tetragonal Al$_{3}$V$_{4}$ (I4/mmm) was studied in MS0, where its electronic DOS in a window of about ±0.2 eV centered on the Fermi energy equals 0.549 states/eV per atom.
monoclinic Au$_{2}$ScLuO$_{6}$ (P2/m) ((100) in-plane biaxial strain of +1.5%) was studied in HISS, where its calculated smallest valence-to-conduction band gap at the same k-point equals 2.762 eV, its strain-induced change in total energy equals 7.273 meV/atom and its avg. in-plane stress (+ = tension) equals 5.767 GPa.
tetragonal TlNa$_{2}$PSe$_{4}$ (I$\bar{4}$2m) was studied in HSE12s (remark: without LO-TO splitting), where its ω$_{max}$(Γ) equals 443 1/cm.
Within WC, YInTe2 (R-3m) is found to have a V/N of 31.9 A^3/atom.
monoclinic Hf$_{2}$Mg$_{2}$AsP$_{3}$ (Pm) was studied in r2SCAN+D3(BJ), where its electronic DOS in a window of about ±0.2 eV centered on the Fermi energy equals 0.134 states/eV per atom.
Within DFT-r2SCAN, Na2ZnO2 (Ibam) is found to have an electron band mass of 0.33 m₀.
Within DFT-PBEsol, rhombohedral ordered K$_{0.2}$Na$_{0.8}$I (R$\bar{3}$m) is found to have a static k value of 7.0.
Within DFT-r2SCAN, rhombohedral Ni$_{3}$Ca$_{2}$As (R$\bar{3}$m) is found to have a V/N of 15.8 A^3/atom.
HfZrS2Te2 (Cm) was studied in HSE06+D3(BJ) (remark: doubtful: the gap is so narrow that the bands may be crossed or inverted), where its calculated smallest valence-to-conduction band gap at the same k-point equals 0.551 eV.
Within WC, tetragonal CoMoTiHf (P4mm) is found to have a total magnetic moment per atom of 0.07 μB per atom.
rhombohedral Al$_{2}$PtBa (R3m) was studied in DFT-PBEsol, where its intrinsic resistivity at 300 K equals 56.9 μΩ·cm.
rhombohedral AuBa$_{2}$O$_{2}$Cl (R$\bar{3}$m) was studied in DFT-PBEsol (remark: without LO-TO splitting), where its ω$_{max}$(Γ) equals 590 1/cm.
Within DFT-PBEsol, hexagonal GaScCO (P6$_{3}$mc) is found to have an electron band mass of 0.84 m₀.
Within HSE03, rhombohedral V$_{3}$HfS$_{6}$ (R$\bar{3}$) is found to have a V/N of 19.5 A^3/atom.
Within r2SCAN+rVV10, tetragonal Ti$_{2}$ZrPb$_{3}$O$_{9}$ (P4mm) (remark: doubtful: it relaxed to a cell whose proportions differ from the given one's by over 8%) is found to have a formation energy of -2.65 eV per atom.
Within r2SCAN+rVV10, LuCuNO (P4/mmm) is found to have a V/N of 11.5 A^3/atom.
Hf3SnO8 (P-43m) was studied in DFT-r2SCAN (remark: without LO-TO splitting), where its ω$_{max}$(Γ) equals 735 1/cm.
Within DFT-r2SCAN, BeCN2 (I-42d) (at 6 GPa) is found to have a V/N of 8.9 A^3/atom.
rhombohedral Li$_{2}$KAs (R3m) was studied in PET-OMat-S+D3(BJ) (machine-learned potential), where its lowest zone-centre optic mode frequency (negative when imaginary) equals 64.59 1/cm, its lattice thermal conductivity at 300 K, averaged over x, y and z equals 3.013 W/(m K), its lattice thermal conductivity κ$_{⊥}$ (normal to c) at 300 K equals 3.702 W/(m K), its c-axis lattice thermal conductivity at 300 K equals 1.636 W/(m K) and its Tr(κ$_{L}$)/3 at 300 K with zero isotopic mass variance equals 3.033 W/(m K).
tetragonal AgLa$_{2}$Ba (P4mm) was studied in AM05, where its V/N equals 34.6 A^3/atom.
Zr2P2S (I4/mmm) was studied in DFT-PBEsol, where its lowest zone-centre optic mode frequency (negative when imaginary) equals 79.65 1/cm.
Co5Pt (Cmmm) was studied in DFT-HSE06, where its V/N equals 12.6 A^3/atom.
rhombohedral Sn$_{5}$S$_{2}$Se$_{2}$Te (R3m) (same cell size and shape as Pb$_{5}$S$_{2}$Se$_{2}$Te) was studied in DFT-PBEsol (remark: without LO-TO splitting), where its ω$_{max}$(Γ) equals 201 1/cm.
hexagonal Sn$_{3}$CaO$_{4}$ (P$\bar{6}$2c) was studied in r2SCAN+D3(BJ)-ATM, where its calculated bandgap energy equals 1.66 eV.
SC16 AlAs (same cell size and shape as GaAs) was studied in PET-MAD-S 1.6+D3(BJ) (machine-learned potential), where its lowest zone-centre optic mode frequency (negative when imaginary) equals 94.91 1/cm.
Ti2Mo (I4/mmm) was studied in LDA (VWN), where its electronic DOS in a window of about ±0.2 eV centered on the Fermi energy equals 1.667 states/eV per atom and its Fermi-surface average of v$_{F}$ equals 2.541 10⁵ m/s.
Within r2SCAN+rVV10, TiMo3S5Se3 (P3m1) is found to have a formation energy of -0.86 eV per atom.
rhombohedral CeNaS$_{2}$ (R$\bar{3}$m) was studied in DFT-r2SCAN, where its lowest zone-centre optic mode frequency (negative when imaginary) equals 113.9 1/cm.
tetragonal AuAg$_{2}$SbTe$_{4}$ (I$\bar{4}$2m) was studied in PET-OMAD-S (machine-learned potential), where its formation energy equals 0.07 eV per atom.
Within DFT-HSE06, monoclinic Ti$_{2}$WZrSi$_{4}$ (Pm) is found to have an electronic DOS in a window of about ±0.2 eV centered on the Fermi energy of 0.385 states/eV per atom.
Within DFT-PBEsol, Co4Al3Ge (P4/mmm) (-3% biaxial strain in the (001) plane) is found to have a unit cell dimension a of 2.751 Å, a c of 11.80 Å, a volumetric mass density of 7.240 g/cc, an avg. NN distance r$_{NN}$ of 2.420 Å, a minimum distance from Co to its nearest neighbors of 2.409 Å and a distance from Co to its farthest first-shell neighbor of 3.006 Å.
In the lab, unstrained CuCNS (Pbca) shows a volume of 16.53 Å³/atom (diffraction). rhombohedral beta-CuCNS (uniaxial strain ∥ [11$\bar{2}$0]: -1%) was studied in DFT-PBEsol, where its V/N equals 16.5 A^3/atom.